1. SnTaN₂ (space group P6₃/mmc): r2SCAN (remark: the magnetic order is undecided) largest atomic moment 0.21 μB, magnetisation 0.11 T, size of the spin polarisation at Fermi level 12 %, lead of parallel spins over the best other order 1 meV per magnetic atom
2. Pb₁₅RhS₃₂ (space group P1): HSE06 largest atomic moment 0.41 μB, magnetisation 0.01 T
3. Sc₂CoRu (space group Fm3̄m): r2SCAN largest atomic moment 1.24 μB, magnetisation 0.00 T, size of the spin polarisation at Fermi level 0.00 %, lead of parallel spins over the best other order -66 meV per magnetic atom
4. Co₅Ga (space group P4/mmm): r2SCAN largest atomic moment 1.99 μB, magnetisation 1.45 T, size of the spin polarisation at Fermi level 45 %, lead of parallel spins over the best other order 34 meV per magnetic atom
5. Mg₁₅NiO₁₆ (space group P4₂/mmc): r2SCAN0 largest atomic moment 1.67 μB, magnetisation 0.08 T
6. Cr₂Mn₇Si₂B₉ (space group Cmcm): r2SCAN (remark: the magnetic order is undecided) largest atomic moment 2.42 μB, magnetisation 0.02 T, size of the spin polarisation at Fermi level 21 %, lead of parallel spins over the best other order -20 meV per magnetic atom
7. LuNi₄ (space group P3₁12): r2SCAN (remark: the magnetic order is undecided) largest atomic moment 0.42 μB, magnetisation 0.21 T, size of the spin polarisation at Fermi level 52 %, lead of parallel spins over the best other order 2 meV per magnetic atom
8. Hf4Fe4Ge7 (space group I4/mmm): r2SCAN largest atomic moment 2.24 μB, magnetisation 0.00 T, size of the spin polarisation at Fermi level 0.00 %, lead of parallel spins over the best other order -53 meV per magnetic atom
9. Fe₅Co₂Pd₅ (space group P4/mmm): r2SCAN largest atomic moment 3.57 μB, magnetisation 1.53 T, size of the spin polarisation at Fermi level 50 %, lead of parallel spins over the best other order 19 meV per magnetic atom
10. ZrCoNiGaAl₄ (space group I4mm): r2SCAN (remark: the magnetic order is undecided) largest atomic moment 0.96 μB, magnetisation 0.00 T, size of the spin polarisation at Fermi level 0.00 %, lead of parallel spins over the best other order -3 meV per magnetic atom
11. Sr₆Mn₂Fe₂O₁₃ (space group Cmmm): r2SCAN largest atomic moment 3.56 μB, magnetisation 0.00 T, lead of parallel spins over the best other order -12 meV per magnetic atom
12. FeB (space group I4₁/amd): r2SCAN largest atomic moment 2.19 μB, magnetisation 1.52 T, size of the spin polarisation at Fermi level 39 %, lead of parallel spins over the best other order 29 meV per magnetic atom; vs measured: FeB (FeB type, Pnma): saturation moment per atom 0.56 μB (bulk magnetic measurements); FeB (Pnma): ordered moment 1.1 μB (for Fe, 4 K, magnetisation)
13. NiZrW₃O₁₂ (space group R3̄): HSE06 (remark: the magnetic order is undecided) largest atomic moment 1.75 μB, magnetisation 0.07 T, lead of parallel spins over the best other order 0.0 meV per magnetic atom
14. Ni₂Pd₂Pt (space group R3̄m): r2SCAN largest atomic moment 1.11 μB, magnetisation 0.00 T, size of the spin polarisation at Fermi level 0.00 %, lead of parallel spins over the best other order -6 meV per magnetic atom
15. NaSr₅Zn₆O₁₂ (space group Pm): r2SCAN (remark: the magnetic order is undecided) largest atomic moment 0.18 μB, magnetisation 0.03 T, size of the spin polarisation at Fermi level 51 %
16. GdYGaAlO6 (space group P-1): HSE06 (remark: the magnetic order is undecided) largest atomic moment 6.87 μB, magnetisation 0.00 T, lead of parallel spins over the best other order -1 meV per magnetic atom
17. NaGdSi₂N₄ (space group I4̄): r2SCAN (remark: the magnetic order is undecided) largest atomic moment 6.90 μB, magnetisation 0.87 T, lead of parallel spins over the best other order 0.0 meV per magnetic atom
18. TiTaSb₃S₄ (space group P1): r2SCAN+D4 (remark: the magnetic order is undecided) largest atomic moment 0.46 μB, magnetisation 0.03 T, size of the spin polarisation at Fermi level 16 %
19. CaMnAlO₄ (space group Pnma): r2SCAN (remark: the magnetic order is undecided) largest atomic moment 3.32 μB, magnetisation 0.54 T, lead of parallel spins over the best other order 0.0 meV per magnetic atom
20. Na₃Fe₄O₈ (space group P1̄): r2SCAN+U+rVV10 (remark: the magnetic order is undecided) largest atomic moment 3.96 μB, magnetisation 0.63 T, lead of parallel spins over the best other order -7.2 meV per magnetic atom
21. CaNi4O8 (space group P63/mmc): r2SCAN+U+rVV10 largest atomic moment 1.68 μB, magnetisation 0.00 T, lead of parallel spins over the best other order -3 meV per magnetic atom
22. Pb₂MnO₄ (space group P4₂/mbc): r2SCAN+U largest atomic moment 2.66 μB, magnetisation 0.00 T, lead of parallel spins over the best other order -2 meV per magnetic atom
23. CaCo₂Pt₁₀Sn₃ (space group P4/mmm): r2SCAN largest atomic moment 1.96 μB, magnetisation 0.00 T, size of the spin polarisation at Fermi level 0.00 %, lead of parallel spins over the best other order -23 meV per magnetic atom
24. NbMo₂O₈ (space group C2/m): r2SCAN+rVV10 (remark: the magnetic order is undecided) largest atomic moment 0.12 μB, magnetisation 0.03 T, size of the spin polarisation at Fermi level 20 %